Calculated properties

Compound  Space group  System  Functional  Remark  Calculated smallest direct gap [eV]  experiment
tetragonal strontium orthogermanate  I4/mmm  biaxially strained by +1.5% in the (001) plane  HSEsol  -  4.738  -
GeSi7  P3m1  -1% biaxial strain in the (10-10) plane  HSE06 hybrid DFT  -  1.469  -
Mg3CaO4  Pmmm  -  DD-r²SCANH  -  7.332  -
rhombohedral ZrOHI  R-3m  under an applied pressure of 8 GPa  r²SCAN+D3(BJ)-ATM  -  2.621  -
MgZnO2  R-3m  -  HSE12  -  5.353  MgZnO2 (alloy, P63mc): band gap 4.5 eV (film)
GaAl4As2Sb3  I-4m2  -  TPSS  -  1.019  -
orthorhombic TiSiC2  Pmn21  -  HSE06 hybrid DFT  -  1.989  -
trigonal AlBPSb  P3m1  -  HSE06 hybrid DFT  -  1.843  -
tetragonal ZnYPO  P4/nmm  -  HSE06 hybrid DFT  -  2.041  -
orthorhombic ordered In0.8Al0.2P  Imm2  lattice parameters set to In4AlAs5 values  r2SCAN meta-GGA  -  0.831  In0.8Al0.2P (P63mc): band gap 1.8 eV (nanostructure, 300 K, broad cathodoluminescence peak assigned to the shell)
cubic TlNaCs2F6  Fm-3m  -  evGW@r²SCAN  -  8.180  -
trigonal AlIn5P4As2  P3m1  biaxially strained by +0.8% in the (0001) plane  DFT (PBEsol)  -  0.425  -
AgZnAsO4  I-4  -0.75% biaxial strain in the (001) plane  DFT (PBEsol)  -  1.302  -
hexagonal WSSe  P-6m2  applied [1-100]–[0001] shear of +2.4%  GFN1-xTB (tight binding)  doubtful: it relaxed to a cell whose proportions differ from the given one's by over 8%  1.254  WSSe (alloy, P63/mmc): optical gap 1.77 eV (1 layer, micro-photoluminescence peak)
ScInWO6  P-31c  -  DD-RSH-CAM  -  5.336  -
CsCaLaCl6  P312  on the lattice of CsCaLaBr6  DSH  -  9.275  -